Within r2SCAN meta-GGA, chalcopyrite silver aluminium diselenide (ε_[001] = -1%, uniaxial) is found to have a mean atomic volume of 25 Å3/atom. When unstrained AgAlSe2 (I-42d) is measured, the volume is 23.83 Å³/atom (diffraction).
Within SG4, Sr₄ZnTl (P4/mmm) is found to have a mean atomic volume of 38 Å3/atom.
Zn₅AgSi (P4/mmm) was studied in HSE06 hybrid DFT, where its mean atomic volume equals 16 Å3/atom.
Ca₂V₂O₇ (calcium pyrovanadate) (C2/m) was studied in r2SCAN meta-GGA, where its mean atomic volume equals 15 Å3/atom.
Within HISS, VCo₃Ga₄ (P4/mmm) is found to have a mean atomic volume of 12 Å3/atom.
TaMoSi (Cmcm) was studied in r2SCAN meta-GGA, where its mean atomic volume equals 16 Å3/atom.
Nb₃V₂Cr (Cmmm) ((001)-plane biaxial strain: +3.6%) was studied in HSE06 hybrid DFT, where its mean atomic volume equals 16 Å3/atom.
Ag₃BiSe₄ (C2/m) was studied in r2SCAN meta-GGA, where its mean atomic volume equals 23 Å3/atom.
Ba₂MgSb₂ (P3̄m1) was studied in PET-MAD-S 1.6 (machine-learned potential), where its mean atomic volume equals 39 Å3/atom.
Within DFT (PBEsol), Nb4Rh4Sn3Sb (P-43m) is found to have a mean atomic volume of 19 Å3/atom.
Within DFT-LDA, NaBiO2 (C2/c) is found to have a mean atomic volume of 14 Å3/atom. Measurements on NaBiO2 (C2/c) find a volume of 15.60 Å³/atom (diffraction).
chalcopyrite magnesium silicon diphosphide was studied in r2SCAN meta-GGA, where its mean atomic volume equals 21 Å3/atom. Experiment gives MgSiP2 (I-42d) a volume of 20.65 Å³/atom (diffraction).
Within HISS, MoRh (P4/mmm) is found to have a mean atomic volume of 14 Å3/atom.
Ti₂NbCu₃ (P6̄m2) was studied in r2SCAN meta-GGA, where its mean atomic volume equals 14 Å3/atom.
Within r2SCAN meta-GGA, CuAgBi₂O₄ (C2/m) is found to have a mean atomic volume of 17 Å3/atom.
ordered In₀.₂₅Ga₀.₅Al₀.₂₅As (Pmm2) ((001)-plane biaxial strain: +0.8%) was studied in PET-OMAD-S (machine-learned potential), where its mean atomic volume equals 24 Å3/atom.